Computed values

When Sb at a substitutional site in Se (selenium) (space group P3_121, No. 152) (-1% biaxial strain in the (0001) plane, 1/27 doping) is calculated with PBEsol, the unit-cell edge length a is 4.017 Å, the cell length c is 5.217 Å, the avg. dopant–NN distance (2 neighbors) is 2.670 Å and the volumetric strain based on volume per atom is 0.856 %.

We ran PBEsol on TiMoN2 (space group P-6m2, No. 187) and found that its unit-cell edge length a is 2.867 Å, its cell length c is 5.340 Å, its volumetric mass density is 7.509 g cm⁻³, its mean nearest-neighbor separation is 2.124 Å and its minimum atomic pair distance r_min is 2.123 Å.

Measurements on TiSi (Pnma) find a = 6.55, b = 3.64, c = 4.99 Å (published cell of synthetic TiSi, on the paper's own axes). When FeB-type titanium monosilicide (space group Pnma, No. 62) is calculated with PBE, the unit-cell edge length a is 6.534 Å, the cell length b is 3.649 Å and the cell length c is 5.007 Å.

When a N substitutional on O (site 3 of 3) in RuIr3O8 (space group C2/m, No. 12) (6.25% N doping) is calculated with r2SCAN, the unit-cell edge length a is 9.014 Å, the cell length b is 6.316 Å, the cell length c is 4.500 Å, the avg. dopant–NN distance (3 neighbors) is 1.935 Å and the volumetric strain based on volume per atom is -0.006 %.

When Ti2CN (space group R-3m, No. 166) is calculated with LDA, the unit-cell edge length a is 2.983 Å, the cell length c is 29.23 Å, the volumetric mass density is 5.384 g cm⁻³, the mean nearest-neighbor separation is 2.099 Å and the minimum atomic pair distance r_min is 2.092 Å.

Experiment gives LiIO3 (P63) a = 5.478, c = 5.17 Å (diffraction) and a density of 4.502 g/cm³ (305 K). We ran PBEsol on α-lithium iodate and found that its unit-cell edge length a is 5.399 Å, its cell length c is 5.041 Å, its volumetric mass density is 4.746 g cm⁻³, its mean nearest-neighbor separation is 1.896 Å and its minimum atomic pair distance r_min is 1.854 Å.

We ran r2SCAN on a Pb substitutional on Al in InAlPAs (space group Pmm2, No. 25) (on 1 of 8 sublattice sites) and found that its unit-cell edge length a is 4.124 Å, its cell length b is 4.130 Å, its cell length c is 5.830 Å, its avg. dopant–NN distance (4 neighbors) is 2.753 Å and its volumetric strain based on volume per atom is 2.765 %.

When a Zr substitutional on Hf in C15 HfNi2 (space group Fd-3m, No. 227) (on 1 of 8 sublattice sites) is calculated with PBEsol, the unit-cell edge length a is 6.839 Å, the avg. dopant–NN distance (16 neighbors) is 2.872 Å and the volumetric strain based on volume per atom is 0.229 %.

When Sb substituting for Nb in NbWO4 (space group P-6m2) (1 in 4) is calculated with PBE+D3(BJ), the unit-cell edge length a is 2.896 Å, the cell length c is 9.933 Å, the avg. dopant–NN distance (6 neighbors) is 2.089 Å and the volumetric strain based on volume per atom is 1.018 %.

When a Sb substitutional on Ge in Mn2IrGe (space group F-43m, No. 216) (12.5% Sb doping) is calculated with PBEsol (remark: doubtful), the unit-cell edge length a is 5.889 Å, the avg. dopant–NN distance (8 neighbors) is 2.620 Å and the volumetric strain based on volume per atom is 1.807 %.

When a N substitutional on S in KAuS (space group Cmcm, No. 63) (on 1 of 8 sublattice sites) is calculated with r2SCAN, the unit-cell edge length a is 6.263 Å, the cell length b is 7.621 Å, the cell length c is 6.856 Å, the avg. dopant–NN distance (2 neighbors) is 2.002 Å and the volumetric strain based on volume per atom is -1.121 %.

We ran PBE on a Ga substitutional on Si in TaSiC2 (space group P6_3mc, No. 186) (on 1 of 8 sublattice sites) and found that its unit-cell edge length a is 3.240 Å, its cell length c is 11.07 Å, its avg. dopant–NN distance (4 neighbors) is 2.067 Å and its volumetric strain based on volume per atom is 1.160 %.